| Compound | Symmetry | System | measured | Theory | Result |
|---|---|---|---|---|---|
| Ti4BaS8 | #166 | - | - | PBEsol | elastic constant C33 65.46 GPa; elastic constant C44 17.02 GPa; Poisson's ratio (Hill average) 0.244 |
| Ba5As2 | #15 | - | - | SevenNet-l3i5 (machine-learned potential) | shear modulus (Hill average) 10.11 GPa; Young's modulus (Hill average) 24.78 GPa; Poisson's ratio (Hill average) 0.226 |
| In4Ir2Y3 | #174 | gold atom occupying an iridium lattice site (Au_Ir) (next to 3 In and 6 Y), 8.33% Au doping | - | r2SCAN | density of states within about 0.4 eV of the Fermi level 0.522 states/eV per atom |
| Nb2O5 | C2/m | - | Nb2O5 (P2/m): Poisson's ratio 0.32 (polycrystal, 295 K, sonic resonance) | r2SCAN | Poisson's ratio (Hill average) 0.326; longitudinal speed of sound in a polycrystal 5.129 km/s; transverse speed of sound in a polycrystal 2.605 km/s; elastic Debye temperature 336.5 K |
| ScGeTe3 | #11 | nanosheet, 1-layer slab | - | HSE06 | work function 5.48 eV |
| NiAs-type SnPt | #194 | - | - | r2SCAN-L | density of states within about 0.4 eV of the Fermi level 0.361 states/eV per atom |
| In2AlN3 | Cm | neutral N vacancy (site 2 of 6), 36-atom cell | - | r2SCAN | computed widest gap near the Fermi level 1.670 eV; computed gap between filled and empty levels 0.000 eV |
| CoYbCsS3 | #63 | neutral sulfur vacancy (V_S) (next to 2 Co), 36-atom cell, chemical potentials of the pure elements | - | PBEsol | formation energy 2.22 eV |
| Ni2PtRh3Co2 | #8 | - | - | PBEsol | volume 12.3 Å³/atom |
| Cu2Sb-type manganese aluminum germanide | #129 | lithium atom occupying an aluminum lattice site (Li_Al), 1 out of 8 | - | r2SCAN | lattice constant a 3.825 Å; lattice constant c 6.023 Å; mean distance from the doped site to its 9 nearest neighbours 2.672 Å; change in volume per atom -1.064 % |
| OsLaRb2O6 | #225 | (110) surface, thickness t = 6.0 Å | - | HSE12s | density of states within about 0.2 eV of the Fermi level 0.441 states/eV per atom |
| Al2GaHf | #139 | - | - | optPBE-vdW | density of states within about 0.4 eV of the Fermi level 0.310 states/eV per atom |